Calculated properties

* Fe3AlNi2 in P3m1: PET-OMat-S (machine-learned potential) shear modulus (Hill average) 95.37 GPa, Young's modulus (Hill average) 222.8 GPa, elastic constant C11 251.9 GPa, elastic constant C12 69.59 GPa, elastic constant C13 20.71 GPa, elastic constant C33 282.4 GPa
* ordered Mg0.5Cd0.5S in P3m1, -3% uniaxial strain along [1-100]: AM05 calculated smallest direct gap 1.874 eV
* ZrTa7 in P4/mmm: HISS volume 19 Å³/atom
* NaAlSnTe3Se in P1: PET-OMat-S (machine-learned potential) shear modulus (Hill average) 6.74 GPa, Young's modulus (Hill average) 17.53 GPa, highest zone-centre vibration of the computed cell 341.5 cm⁻¹, energy of mixing from NaAlSnSe4 and NaAlSnTe4 in the I-4 structure 0.792 meV/atom, Poisson's ratio (Hill average) 0.300, longitudinal speed of sound in a polycrystal 2.408 km/s
* CsCl-type NiMn: r²SCAN lattice constant a 2.919 Å, density 7.583 g/cm³, mean distance to the nearest neighbour 2.528 Å; vs experiment: a = 2.98 Å (diffraction)
* L10 MnPd in P4/mmm: TM density of states within about 0.4 eV of the Fermi level 0.504 states/eV per atom, largest spin moment on one atom 3.891 μB; vs experiment: MnPd (CuAuI type, P4/mmm): ordered moment 4.4 μB (for Mn, 298 K, neutron diffraction)
* Sn2TaSe4Te2 in C2/m, +1% biaxial strain in the (001) plane, other dimensions held: r2SCAN+D3(BJ) (remark: without LO-TO splitting) highest zone-center phonon frequency 215 cm-1
* Zr2Rh2BiSb in P-4m2: GGA-PBEsol (remark: doubtful) static dielectric constant 24
* NaCuSe in P6_3/mmc: OFR2 (remark: doubtful: the gap is so narrow that the bands may be inverted) hole mass (harmonic mean over directions) 0.117 m_e
* ordered Mg0.2Cd0.4Hg0.4Se in R3m: LC-ωPBE (remark: doubtful: differences from other cells or methods may come from unequal k-meshes, smearings or other settings) calculated band gap 6.3 eV
* AgLa2C3O9F in P-6m2: r2SCAN+D3(BJ) calculated band gap 3.6 eV
* L12 Pd3Sn in Pm-3m, +1.5% biaxial strain in the (111) plane, other dimensions held: HSE calculated band gap 0.0 eV
* YZrP2 in R-3m: HSE lowest optical phonon at the zone centre (negative if imaginary) 146.6 cm⁻¹
* ordered Sr0.2Ca0.8O in C2/m, +1.6% biaxial strain in the (001) plane, other dimensions held: r2SCAN+D4 mean electronic relative permittivity 3.515, long-wavelength refractive index (mean over directions) 1.875
* ZrNbAs in I4/mmm, +0.8% biaxial strain in the (001) plane: TM volume 18 Å³/atom
* BaSnWO6 in P312: DD-RSH-CAM calculated smallest direct gap 5.507 eV